{"formula": "MoRe3C2", "sg": "P-6m2", "xc": "DFT-r2SCAN", "formation energy from the elements [eV/atom]": -0.09}
{"formula": "(113)-oriented CdMgS2 surface", "sg": "P-4m2", "xc": "DFT-r2SCAN", "surface formation energy [J/m2]": 0.73}
{"formula": "PdTe2", "sg": "P-3m1", "case": "scheme: MBD-FI, parts: layers", "xc": "HSE06+MBD-FI (on r²SCAN+rVV10's structures)", "HSE06+MBD-FI exfoliation energy [meV/Å^2]": 46.7}
{"formula": "Cl4GdNa", "sg": "P-1", "xc": "an estimate of Ce³⁺'s light (PBEsol ΔSCF and a learned potential's force constants)", "Ce(III) luminescence Stokes shift (est.) [eV]": 0.14, "estimated FWHM of each of the two Ce³⁺ emission bands at room temperature [meV]": 145}
{"formula": "(010)-oriented GaTe5Y5 surface", "sg": "C2/m", "xc": "r²SCAN+rVV10", "work function [eV]": 4.02}
{"formula": "EuLu6ZrMo12O48", "sg": "P1", "xc": "PBE0", "remark": "the magnetic order is undecided", "highest magnetic moment on any atom [Bohr magnetons]": 6.70, "saturation magnetisation μ_0M_s [T]": 0.06}
{"formula": "Cs3As", "sg": "P63cm", "xc": "r²SCAN+rVV10", "bulk elastic modulus [GPa]": 11}
{"formula": "TiFeSb", "sg": "F-43m", "xc": "DFT-r2SCAN", "magnetization M [μB/atom]": 0.33}
{"formula": "Cu2Te3", "sg": "C2/m", "xc": "r²SCAN+rVV10", "mass density [g/cc]": 7.39, "energy relative to the most stable decomposition products [meV per atom]": 54, "cohesive energy (E_coh) [eV/atom]": 3.16, "density of states at the Fermi level [per eV per atom]": 0.38}
{"formula": "γ-MoC", "sg": "P-6m2", "case": "(11-20) surface", "xc": "DFT (LDA)", "surface formation energy [J/m2]": 3.96}
{"formula": "AuGeNi6", "sg": "P4/mmm", "xc": "DFT-r2SCAN", "magnetization M [μB/atom]": 0.33}
{"formula": "FO3Tc", "sg": "P21/c", "xc": "r²SCAN+rVV10", "hole polaron level depth (ε_pol − E_VBM) [eV]": 1.47, "hole self-trapping energy [eV]": 0.53}
{"formula": "Hf2Si3Te", "sg": "Cmcm", "xc": "r²SCAN+rVV10", "bulk elastic modulus [GPa]": 72}
{"formula": "Al2SiO4F2", "sg": "Pnma", "case": "(110) surface", "xc": "DFT-r2SCAN", "surface formation energy [J/m2]": 1.31}
{"formula": "Ag2Te3Ti", "sg": "C2/m", "xc": "r²SCAN+rVV10", "atomic volume [Å³/atom]": 24.9}
{"formula": "La4Pd2Te8Th", "sg": "Pm", "xc": "r²SCAN+rVV10", "shear elastic modulus [GPa]": 19, "Young's modulus [GPa]": 52}
{"formula": "LiCdBeGaO4", "sg": "Pc", "xc": "DFT-r2SCAN", "magnetization M [μB/atom]": 0.00}
{"formula": "B5BeLa", "sg": "P4mm", "xc": "r²SCAN+rVV10", "magnetization M [μB/atom]": 0.00}
{"formula": "ramsdellite O2Ti", "sg": "Pnma", "xc": "r²SCAN+U", "atomic volume [Å³/atom]": 11.4, "observed": "volume 11.43 Å³/atom (diffraction)"}
{"formula": "MgNi2Ga", "sg": "Fm-3m", "xc": "DFT-r2SCAN", "shear elastic modulus [GPa]": 45, "Young's modulus [GPa]": 121}
{"formula": "(01-12)-oriented Ga2Mo3O12 surface", "sg": "R-3c", "case": "on: cation", "xc": "r²SCAN+U", "H2O adsorption energy at a metal or metalloid cation site [eV]": -1.11, "NH3 adsorption energy at a metal or metalloid cation site [eV]": -1.47, "adsorption energy difference (H2O minus NH3) at a metal or metalloid cation site [eV]": 0.36}
{"formula": "wolframite-type GaTaO4", "sg": "P2/c", "xc": "DFT-r2SCAN", "computed minimum vertical gap between the valence and conduction bands [eV]": 4.28}
{"formula": "Ba3Ir4KO24Sr4Ta4", "sg": "P-3m1", "case": "neutral O vacancy, O-rich conditions", "xc": "DFT-r2SCAN", "formation energy E_f [eV]": 3.18}
{"formula": "Cu2ZnSiSe4", "sg": "I-4", "xc": "DFT-r2SCAN", "bulk elastic modulus [GPa]": 71}